Calculated properties

Formula	Space group	System	expt.	Functional	Remark	Result
Sc3Si5	P1	neutral H interstitial, 32-atom cell	-	v2-sregTM	-	density of electronic states g(E) within roughly 0.4 eV on either side of the Fermi level 0.284 states/eV per atom
Sn<sub>2</sub>In<sub>2</sub>Cu	C2/c	-	-	PET-OMAD-S (machine-learned potential)	-	softest optical mode frequency at q = 0 (negative if unstable) 38.69 cm⁻¹
Ca4FeO5	I4/m	(100) surface, 3.7 Å film	-	hybrid DFT (HSE06)	-	highest spin magnetic moment among all atomic sites 3.546 μ_B
TiCo8	I4/mmm	-	-	DFT-PBEsol	-	density of electronic states g(E) within roughly 0.2 eV on either side of the Fermi level 1.119 states/eV per atom; spin polarisation near the Fermi level -60.75 %; modulus of rigidity (Hill average) 104.2 GPa; isotropic Young's modulus in the Voigt–Reuss–Hill (VRH) scheme 270.5 GPa; C11 378.7 GPa; C12 107.2 GPa
Co<sub>3</sub>Zr<sub>2</sub>Si<sub>4</sub>	Cmce	-	-	DFT-PBEsol	-	softest optical mode frequency at q = 0 (negative if unstable) 31.90 cm⁻¹
Mg<sub>2</sub>SiO<sub>4</sub>	Cmc2<sub>1</sub>	substitutional Re on the Mg site (4-fold site), 1 in 12	-	hybrid DFT (HSE06)	doubtful: it includes the strain energy of another functional's geometry	substitution energy E<sub>sub</sub> 8.31 eV
Fe<sub>2</sub>Sb<sub>2</sub>SeS	P-1	-	-	DFT (r2SCAN)	doubtful	m<sub>h</sub>* (harmonic average over directions) 1.527 m_0
Rh<sub>3</sub>Mn<sub>2</sub>Si	Cmmm	(0 1 0) facet, 12.6 Å film	-	DFT-PBEsol	-	magnetic moment per atom 1.42 μ_B/atom
BiAuPd<sub>4</sub>Mg<sub>2</sub>	R-3m	neutral missing Au atom, 32-atom cell	-	vdW-DF-cx	-	density of electronic states g(E) within roughly 0.4 eV on either side of the Fermi level 0.400 states/eV per atom
NbPtGe	P-6m2	neutral Pt-on-Ge antisite, 36-atom cell, from the pure elements	-	PET-OMat-S (machine-learned potential)	-	formation energy E<sub>f</sub> -0.89 eV
SnTi<sub>2</sub>O<sub>6</sub>	P-31m	-	-	DFT-PBEsol	-	formation energy -2.63 eV per atom
GaCoY	P-62m	(10-10) facet, 6.0 Å film	-	hybrid DFT (HSE06)	-	theoretical band gap 0.00 eV
Sc3Cu2	P4/mmm	(110) surface, 9.1 Å film	-	DFT (r2SCAN)	-	surface formation energy 1.30 J/m²
Ga<sub>2</sub>In<sub>2</sub>S<sub>3</sub>Se<sub>3</sub>	C2	(1 0 0) facet, 4.8 Å film	-	hybrid DFT (HSE06)	-	E<sub>vac</sub> − E<sub>CBM</sub> 4.94 eV
4H hexagonal Ag	-	(10-11) facet, 11.4 Å film	Ag (Fm-3m): mean surface energy = 1.14 J/m²	r2SCAN+D3(BJ)	-	surface formation energy 1.38 J/m²
FePdCl<sub>4</sub>	I-4	neutral missing Pd atom, 24-atom cell, from the pure elements	-	hybrid DFT (HSE06)	doubtful: it includes the strain energy of another functional's geometry	formation energy E<sub>f</sub> 1.27 eV
HZn<sub>2</sub>BO<sub>4</sub>	P2<sub>1</sub>	-	band gap = 5.33 eV (powder, 295 K, diffuse reflectance)	SOGGA	-	theoretical width of the largest electronic gap close to E<sub>F</sub> 3.001 eV; theoretical electronic gap between occupied and empty levels 3.001 eV
Zr3TiIn3Se8	R-3m	neutral In vacancy, 30-atom cell	-	DFT (r2SCAN)	-	avg. 1NN radial relaxation around the defect (+ outward, − inward) -0.017 angstrom; largest displacement of a host atom 0.071 angstrom
ScVSb	-	(001) film, about 13 Å thick (on the ordered crystal's own axes)	-	HSE12s	-	density of electronic states g(E) within roughly 0.2 eV on either side of the Fermi level 0.479 states/eV per atom
SnPdY	P-62m	-	-	hybrid DFT (HSE06)	-	bulk modulus B 101 GPa
Ba4Rh2AgAuN2	I4/mmm	-	-	DFT (LDA)	-	average volume per atom 23.4 A^3/atom
Pd<sub>6</sub>BC	P312	-	-	TM	-	theoretical band gap 0.00 eV
MoOCl<sub>3</sub>	C2	neutral missing O atom, 30-atom cell, from the pure elements	-	DFT (LDA)	doubtful: it includes the strain energy of another functional's geometry	formation energy E<sub>f</sub> 3.89 eV
Zn<sub>6</sub>Ca<sub>5</sub>Sr	Cmmm	-	-	DFT-PBEsol	-	formation energy -0.19 eV per atom